Computed values

## zinc blende SiGe, under 0.5 GPa
PBEsol results
cell parameter a: 5.546 Å
density ρ: 3.921 g/cm^3
mean nearest-neighbour distance: 2.402 Å
shortest Si–neighbor distance in the first coordination shell: 2.402 Å
maximum distance from Si to its first-shell neighbors: 2.402 Å
ΔV/V_0: -0.596 %

## cubic SrF2 (Fm-3m)
PBEsol results
cell parameter a: 5.767 Å
density ρ: 4.349 g/cm^3
mean nearest-neighbour distance: 2.497 Å
experiment: a = 5.801 Å (powder X-ray diffraction), density 4.2 g/cm³

## RbO3Br (R3m, #160)
r²SCAN results
cell parameter a: 6.198 Å
unit-cell edge length c: 8.062 Å
density ρ: 3.963 g/cm^3
mean nearest-neighbour distance: 1.950 Å
experiment: a = 6.218, c = 8.099 Å (298 K, X-ray powder diffraction)

## fluorite-type cobalt disilicide
PBEsol results
cell parameter a: 5.312 Å
density ρ: 5.101 g/cm^3
mean nearest-neighbour distance: 2.300 Å
experiment: a = 5.37 Å (CaF2 type), density 5 g/cm³ (cubic)

## LiYSe2 (R-3m, #166)
PBEsol results
cell parameter a: 4.012 Å
unit-cell edge length c: 19.15 Å
density ρ: 4.736 g/cm^3
mean nearest-neighbour distance: 2.803 Å

## TiFe (Pm-3m, #221)
PBEsol results
cell parameter a: 2.913 Å
density ρ: 6.970 g/cm^3
mean nearest-neighbour distance: 2.522 Å
mean bond length at the Fe site for 8-fold coordination: 2.522 Å
experiment: a = 2.978 Å (295 K, powder X-ray diffraction), density 6.5 g/cm³ (CsCl type)

## LiC (Immm), -0.8% biaxial strain in the (001) plane
PBEsol results
cell parameter a: 3.544 Å
b: 4.767 Å
unit-cell edge length c: 5.318 Å
density ρ: 1.401 g/cm^3
mean nearest-neighbour distance: 1.712 Å
shortest C–neighbor distance in the first coordination shell: 1.258 Å
experiment: LiC (Immm): a = 3.652, b = 4.831, c = 5.434 Å (diffraction, on the paper's own axes); unstrained LiC (orthorhombic, Immm): density 1.3 g/cm³

## ScAu2 (I4/mmm, #139)
PBEsol results
cell parameter a: 3.508 Å
unit-cell edge length c: 8.693 Å
density ρ: 13.62 g/cm^3
mean nearest-neighbour distance: 2.850 Å
experiment: a = 3.508, c = 8.725 Å (MoSi2 type)